DFT results

compound; symmetry; observed; theory; V/N [Å^3/atom]
Ir9CoV2; P4/mmm, tetragonal; -; DFT (r2SCAN); 13.8
GaFeMn; Pnma, orthorhombic; -; DFT (r2SCAN); 13.1
silver nitrate; P21212, orthorhombic; AgNO3 (Pbca): volume 12.97 Å³/atom (diffraction); DFT (r2SCAN); 13.2
Zn2SrAsN; Cmcm, orthorhombic; -; DFT (r2SCAN); 17.5
BiRhSb; P21/c, monoclinic; -; DFT (r2SCAN); 23.9
HgSbF6; P42/mcm; -; DFT (r2SCAN); 16.2
V2W3Al; C2/m; -; DFT (r2SCAN); 14.9
Ga3Ta2Sc4N3; C2/c, monoclinic; -; DFT (r2SCAN); 14.9